DFT results

Formula & Space group & Case & Theory & Remark & Result & expt. \\
\hline
2H-BaMnO3 & P63/mmc & - & DFT (PBE) & doubtful: it includes the strain energy of another functional's geometry & formation energy -2.29 eV per atom & - \\
β-Ga$_2$O$_3$ & - & (100) slab, t$_{film}$ = 17.9 Å & PBE+D3 & - & ionization energy 7.06 eV & - \\
orthorhombic Hg$_2$SeTe & Pmc2$_1$, no. 26 & (110) slab, t$_{film}$ = 3.9 Å & r2SCAN+rVV10 & doubtful: it includes the strain energy of another functional's geometry & surface energy 0.22 J/m² & - \\
cubic Mg & Fm$\bar{3}$m, no. 225 & neutral lattice vacancy, 36-atom supercell, elemental reference states & vdW-DF2 & doubtful: it includes the strain energy of another functional's geometry & formation energy 0.58 eV & Mg (P63/mmc): vacancy formation energy 85.8 kJ/mol \\
Ta & Im-3m & - & DFT (PBE) & - & density of states within about 0.4 eV of the Fermi level 1.264 states/eV per atom & - \\
perovskite YTiO$_3$ & Pnma, no. 62 & (100) slab, t$_{film}$ = 11.4 Å & DFT (PBEsol) & - & magnetic moment 0.20 μB per atom & - \\
monoclinic WMnO₄(001) & P2/c, no. 13 & 7.5 Å film & DFT (PBEsol) & - & largest spin moment on one atom 4.380 μB & - \\
hexagonal WMoSe$_4$ & P$\bar{6}$m2, no. 187 & neutral selenium vacancy (next to 3 W), calculated in a cell of 24 atoms & DFT (PBE) & - & theoretical widest gap near the Fermi level 0.567 eV; theoretical gap between filled and empty levels 0.567 eV & Mo0.5W0.5Se2 (monolayer, P63/mmc): optical gap 1.57 eV (monolayer, 300 K, photoluminescence) \\